First-principles data

With HSE06 hybrid DFT, we obtain for a 2D sheet of ScGe$_{2}$SbS$_{5}$ (under an in-plane biaxial strain of -1%) (remark: doubtful) an ionization potential of 6.51 eV.
Calculations on c-boron phosphide with DFT-LDA yield a VRH shear modulus G of 168.8 GPa, a VRH Young's modulus of 383.9 GPa, a total energy with respect to the P63/mmc structure of -475.6 meV atom⁻¹, a Poisson's ratio (Voigt–Reuss–Hill average) of 0.137 and a Vickers hardness H$_{V}$ from an empirical formula of 25.49 GPa. As measured, it has a shear modulus of 136 GPa, a Young's modulus of 324 GPa, a Poisson's ratio of 0.15 (polycrystal, derived from nanoindentation modulus and X-ray bulk modulus) and a microindentation hardness of 37 GPa (sphalerite (L.T.)).
Calculations on ordered Sn$_{0.5}$Ge$_{0.25}$Si$_{0.25}$ (space group P2$_{1}$/m, #11) with r2SCAN meta-GGA (remark: doubtful: the gap is so narrow that the bands may be inverted) yield an orientationally averaged effective hole mass (harmonic average) of 0.049 m_e.
Calculations on cubic Rb$_{2}$AgSbCl$_{6}$ (cell parameters taken from Cs$_{2}$AgSbCl$_{6}$) with GLLB-SC yield a calculated smallest direct gap of 3.323 eV.